As measured, Ag3AuSe2 (fischesserite, I4132) has a density of 9.1 g/cm³ (X-ray density). When Ag3AuSe2 (R32) is calculated with r²SCAN, the lattice constant a is 7.377 Å, the lattice constant c is 8.516 Å, the density is 8.422 g/cm³, the mean distance to the nearest neighbour is 2.641 Å, the shortest distance from Au to its first shell of neighbours is 2.476 Å and the longest distance from Au to its first shell of neighbours is 2.476 Å. We ran r²SCAN+rVV10 on Ge2S3Te (P3m1) and found that its lattice constant a is 3.442 Å, its lattice constant c is 12.71 Å, its density is 4.699 g/cm³ and its mean distance to the nearest neighbour is 2.509 Å. Measurements on unstrained Cu2 S4 Si1 Sr1 (trigonal) find a density of 3.825 g/cm³ (from X-ray cell). We ran r²SCAN on Cu2 S4 Si1 Sr1 (I4̄2m) (+3.6% isotropic strain within the (001) plane) and found that its lattice constant a is 6.431 Å, its lattice constant c is 7.739 Å, its density is 3.850 g/cm³, its mean distance to the nearest neighbour is 2.328 Å, its shortest distance from S to its first shell of neighbours is 2.138 Å and its longest distance from S to its first shell of neighbours is 2.438 Å. As measured, ZrMo2O8 (C2/c) has a = 11.424, b = 7.93, c = 7.461 Å (single crystal, 293 K, single-crystal X-ray diffraction, on the paper's own axes). As measured, unstrained ZrMo2O8 (monoclinic, C2/c) has a density of 4.771 g/cm³ (powder, X-ray density, X-ray diffraction). We ran r²SCAN on monoclinic ZrMo₂O₈ (C2/c) (-0.75% [001] uniaxial strain) and found that its lattice constant a is 11.48 Å, its lattice constant b is 7.923 Å, its lattice constant c is 7.424 Å, its density is 4.767 g/cm³, its mean distance to the nearest neighbour is 1.828 Å and its shortest distance from Zr to its first shell of neighbours is 2.132 Å. When unstrained AlN (hexagonal, P63mc) is measured, the density is 3.25 g/cm³ (293 K). When unstrained AlN (wurtzite, P63mc) is measured, a = 3.112 Å (300 K). We ran r²SCAN on wurtzite AlN (P6₃mc) (+1% [0001] uniaxial strain) and found that its lattice constant a is 3.099 Å, its lattice constant c is 5.025 Å, its density is 3.257 g/cm³, its mean distance to the nearest neighbour is 1.889 Å, its shortest distance from N to its first shell of neighbours is 1.889 Å and its longest distance from N to its first shell of neighbours is 1.907 Å. We ran r²SCAN on Ga1 In4 P2 Sb3 (R3m) (+1.6% isotropic strain within the (0001) plane) and found that its lattice constant a is 4.461 Å, its lattice constant c is 53.49 Å, its density is 5.166 g/cm³, its mean distance to the nearest neighbour is 2.651 Å, its shortest distance from P to its first shell of neighbours is 2.558 Å and its longest distance from P to its first shell of neighbours is 2.677 Å. Measurements on F3 Sb1 (Ama2) find a = 7.26, b = 7.46, c = 4.95 Å (single crystal, single-crystal diffraction, on the paper's own axes). We ran HSE06+D3 on F3 Sb1 (Ama2) (pressure: 2 GPa) (remark: doubtful: two programs disagree under rVV10) and found that its lattice constant a is 7.049 Å and its change in volume is -8.366 %. Measurements on Pd5GaP (P4/mmm) find a = 3.871, c = 6.735 Å (tetragonal). We ran r²SCAN on Pd5GaP (P4/mmm) and found that its lattice constant a is 3.898 Å, its lattice constant c is 6.797 Å, its density is 10.18 g/cm³ and its mean distance to the nearest neighbour is 2.510 Å.